Benchmark for aragonite CaCO3 (Pnma)

Formation energy: calculated: PBE -2.251 eV/atom; HSE06 -2.33 eV/atom; r2SCANh -2.446 eV/atom; PBE+D3 -2.323 eV/atom; revPBE -2.118 eV/atom; PBE0 -2.341 eV/atom; HSEsol -2.409 eV/atom; B3LYP -2.409 eV/atom; r²SCAN -2.433 eV/atom; LDA -2.581 eV/atom; PBEsol -2.339 eV/atom; HSE06+D3 -2.406 eV/atom; r2SCAN0 -2.464 eV/atom; BLYP -2.294 eV/atom | lab: -1207 kJ/mol, or -2.502 eV/atom (formation enthalpy, orthorhombic); -1207.1 kJ/mol, or -2.5022 eV/atom (formation enthalpy, aragonite)
Volume: calculated: revPBE 12.2 Å³/atom; B3LYP 11.69 Å³/atom; r²SCAN 11.21 Å³/atom; PBE0 11.39 Å³/atom; r2SCAN0 11.1 Å³/atom; LDA 10.52 Å³/atom; r2SCAN+D3 11.06 Å³/atom; PBE 11.68 Å³/atom; HSE06+D3 11.04 Å³/atom; HSE06 11.41 Å³/atom; r2SCANh 11.16 Å³/atom; PBEsol 11.09 Å³/atom; RPBE 12.36 Å³/atom; r2SCAN+D4 11.09 Å³/atom | lab: 11.35 Å³/atom (diffraction); 11.35 Å³/atom (diffraction); 11.35 Å³/atom (diffraction); 12.52 Å³/atom (diffraction)
Highest zone-center phonon (calculated without LO-TO splitting): calculated: r²SCAN 1590 cm⁻¹; PBEsol 1571 cm⁻¹ | lab: 1575 cm⁻¹ (298 K, Raman spectroscopy)
Transverse speed of sound: calculated: r²SCAN 3.61 km/s | lab: 3.64 km/s (aragonite, isotropic polycrystalline average)
Lattice thermal conductivity at 300 K: calculated: Boltzmann equation in PET-MAD, on a structure that the potential relaxed and DFT didn't, by the Boltzmann equation in a learned potential 2.05 W/(m K); Boltzmann equation in r2SCAN 2.45 W/(m K) | lab: 2.3 W/(m K) (thermal conductivity, aragonite, 298 K, average of literature measurements, mostly 20-35 C); 2.23 W/(m K) (thermal conductivity, aragonite); 2.24 W/(m K) (thermal conductivity, aragonite, 293 K)
Static dielectric constant: calculated: r2SCAN0 8.45; HSE06+D3 9; r2SCANh 8.81; LDA 9.13; r2SCAN+rVV10 8.56; HSEsol 9.21; r²SCAN 9.09; PBE0 10.2; PBE+D3 10.5; PBE 12.8; revPBE+D3 10.8; PBEsol 10.19; r2SCAN+D4 8.87; HSE06 10.4 | lab: 8.67 (aragonite, at 1 MHz); 8.18 (powder, coaxial line at 900 MHz)
Bulk modulus: calculated: r²SCAN 77 GPa; r2SCAN+rVV10 82 GPa | lab: 65.4 GPa (aragonite, powder, 298 K, high-pressure synchrotron X-ray diffraction)
Shear modulus: calculated: r²SCAN 39 GPa; r2SCAN+rVV10 41 GPa | lab: 39 GPa (aragonite)
Young's modulus: calculated: r²SCAN 99 GPa; r2SCAN+rVV10 105 GPa | lab: 92.6 GPa (aragonite)
Density: calculated: HSE06 2.91 g/cm³; PBE 2.84 g/cm³; PBEsol 2.987 g/cm³; r²SCAN 2.97 g/cm³; r2SCAN+rVV10 3.02 g/cm³ | lab: 2930 kg/m³, or 2.93 g/cm³ (orthorhombic, 298 K); 2.9 g/cm³ (aragonite)